Computed values

According to LAK, Ir1 O6 Sc3 (#148) has a calculated minimum direct band gap of 2.626 eV. At the revPBE0 level, Bi2O2Se (I4/mmm) (-2.4% uniaxial strain along [100]) shows a calculated minimum direct band gap of 2.830 eV. At the DSH level, Bi1 P1 Si1 Zn1 (#9) shows a calculated minimum direct band gap of 0.896 eV. According to r²SCAN, Cd1 O2 Sn1 (#11) has a calculated minimum direct band gap of 1.280 eV. According to DD-RSH-CAM, Ag1 C1 N1 O1 (#160) has a calculated minimum direct band gap of 5.472 eV. At the GW (G₀W₀@PBE) level, paraelectric lithium metatantalate (shear strain of +6.75% between the [0001] and [1-100] directions) shows a calculated minimum direct band gap of 4.561 eV. Experiment gives unstrained LiTaO3 (R3c) a smallest direct gap of 4.9 eV (298 K). At the evGW@r²SCAN level, sulphur (S) (#154) (under biaxial strain of +1.5% in the (11-20) plane) shows a calculated minimum direct band gap of 4.616 eV. At the HSE level, zinc tin trioxide (ZnSnO3) (#38) shows a calculated minimum direct band gap of 2.180 eV. Measurements on ZnSnO3 (R-3) find a band gap of 3.7 eV (powder, optical absorption). At the r²SCAN0 level, ordered AgBr0.5I0.5 (#123) shows a calculated minimum direct band gap of 4.547 eV. According to TASK, CdZn2HgSe4 (I-4) has a calculated minimum direct band gap of 1.621 eV. At the DD-RSH-CAM level, alpha-Bi2SeO5 (#39) shows a calculated minimum direct band gap of 4.964 eV. According to evGW0@r²SCAN, a sheet of Ge2SeTe has a calculated minimum direct band gap of 1.131 eV. According to DD-RSH-CAM, Cd1 Li1 Rb1 Se2 (#119) has a calculated minimum direct band gap of 3.052 eV. At the HSE03 level, Mo2 S1 Se2 Te1 (#156) (biaxially strained by +3% in the (0001) plane, cell otherwise fixed) shows a calculated minimum direct band gap of 0.543 eV. At the HSE level, Ba4 Hf3 O10 (#139) shows a calculated minimum direct band gap of 5.317 eV. According to HSE, caesium selenite (Cs2SeO3) (#150) has a calculated minimum direct band gap of 5.607 eV. At the r²SCAN level, Ba1 Pb1 Te2 (#123) shows a calculated minimum direct band gap of 1.553 eV. According to HSE, Cu4 Hf2 S1 Se5 (#6) has a calculated minimum direct band gap of 1.266 eV and a median energy of optical transitions of 4.273 eV. According to DD-PBE0, CO2 (R-3m) has a calculated minimum direct band gap of 12.79 eV. At the M06-SX level, Sn2Cd3SeTe4 (Cm) shows a calculated minimum direct band gap of 1.648 eV. According to DD-RSH-CAM, C26H12Se8 (#2) has a calculated minimum direct band gap of 2.964 eV. According to GGA-PBEsol, 4H-carborundum (#186) has a calculated minimum direct band gap of 3.235 eV. Measurements on SiC (3C, F-43m) find a smallest direct gap of 6.0 eV (298 K). According to r²SCAN, Ba1 La2 Nb2 O9 (#139) has a calculated minimum direct band gap of 2.083 eV. At the DD-r²SCANH level, C10H10Fe (P21/c) (at 3 GPa) shows a calculated minimum direct band gap of 6.697 eV. At the B1WC level, In2 O7 Ti2 (#12) (under biaxial strain of -2% in the (001) plane) shows a calculated minimum direct band gap of 4.751 eV. At the r²SCAN level, O8 Sn1 Ti3 (#3) (uniaxial strain ε = +1.5% along [100]) shows a calculated minimum direct band gap of 2.982 eV. At the r²SCAN+rVV10 level, C9 Fe3 O9 Te2 (#2) (at a pressure of 1.5 GPa) shows a calculated minimum direct band gap of 1.984 eV. According to LDA, Na2 P1 S4 Tl1 (#121) has a calculated minimum direct band gap of 2.560 eV. At the CAM-B3LYP level, X2-Y2SiO5 (C2/c) shows a calculated minimum direct band gap of 9.695 eV. In the lab, it shows an optical gap of 6.69 eV (8 K). According to HSE, Al1 As1 In1 P1 (#156) (uniaxial strain ε = +3% along [1-100]) has a calculated minimum direct band gap of 1.440 eV, a hole conductivity effective mass (directional harmonic mean) of 0.235 mₑ, a strain energy per atom of 6.761 meV per atom and a longitudinal stress in uniaxial tension (+) or compression (−) of 3.032 GPa. According to r²SCAN+D3(BJ), C7H3ClN2O2 (P-1) (at 3 GPa) has a calculated minimum direct band gap of 2.722 eV. At the rev-vdW-DF2 level, Pt2 S3 Se3 Ti1 (#146) shows a calculated minimum direct band gap of 0.802 eV.